BaAs2InS4 in I222 / r2SCAN / electronic density of states near the Fermi level (within about 0.2 eV): 0.206 states/eV per atom
ZnNbF6 (zinc niobium fluoride) in #149 / r2SCAN (remark: doubtful: a missing or small moment may come from starting with too little spin, or none) / lowest zone-center optical phonon frequency (negative if imaginary): 95.59 cm⁻¹
scheelite-type barium molybdate in #88 / r2SCAN / static dielectric constant: 9.4; vs measured: static permittivity 9.84 (microwave dielectric measurement)
BaHOBr in #186 / r2SCAN / static dielectric constant: 6.8
Cu2TiSTe2 in #12, on the lattice of Cu2ZrSTe2 / HISS+SOC / theoretical lowest direct band-gap energy E_dir: 1.038 eV
Pb3FeNb2O9 in P-3m1 / MS0 / electronic density of states near the Fermi level (within about 0.4 eV): 0.126 states/eV per atom / spin polarization near E_F: -80.42 % / maximum site-projected spin moment: 3.771 μ_B
MoSSe in #8, +0.75% biaxial strain in the (100) plane / HSE06+D3(BJ) (remark: without LO-TO splitting) / top zone-centre optical mode: 463 cm⁻¹; vs measured: MoSSe (Janus 2H-type monolayer, P3m1): highest zone-centre phonon 444 cm⁻¹ (monolayer, 10 K, Raman)
rock-salt magnesium selenide / PBEsol / mean atomic volume: 20.2 A^3/atom
SrCa5Se6 (strontium calcium selenide) in #12 / HSE06 / theoretical band gap: 3.02 eV
ordered CsBa0.75Sr0.25Bi in #121 / PET-OMAD-S (machine-learned potential) / VRH shear modulus G: 5.42 GPa / Young's modulus (Voigt–Reuss–Hill average): 14.06 GPa / highest zone-center phonon frequency of the computed cell: 116.3 cm⁻¹ / E_mix (ref. CsSrBi and CsBaBi, both P4/nmm): 1.511 meV atom⁻¹ / ν (Hill average): 0.298 / v_L (polycrystal): 1.950 km s⁻¹
AgCuZnGeTe4 in I-4, -0.75% biaxial strain in the (001) plane / MACE-MPA-0 (machine-learned potential) / mean atomic volume: 29.9 A^3/atom
FeNi2Te4 (iron nickel telluride) in #12, +1% biaxial strain in the (001) plane / rMS-RPBEl / electronic density of states near the Fermi level (within about 0.2 eV): 0.698 states/eV per atom
C in Fd-3m, +2.4% uniaxial strain along [111], other dimensions held / HSE06 / theoretical band gap: 5.29 eV; vs measured: unstrained C (diamond, Fd-3m): band gap 5.33 eV
Ca2MgAl2Se6 (calcium magnesium aluminum selenide) in #1 / HSE06 / theoretical band gap: 2.73 eV
ZnAg2SiS4 in #31 / HSE06 / theoretical band gap: 2.58 eV; vs measured: ZnAg2SiS4 (Pc): optical gap 3.28 eV (at an unstated temperature, by diffuse reflectance spectroscopy)
Sr2HfO4 in Pbam / LDA (remark: doubtful: it includes the strain energy of another functional's geometry) / formation energy: -3.49 eV/atom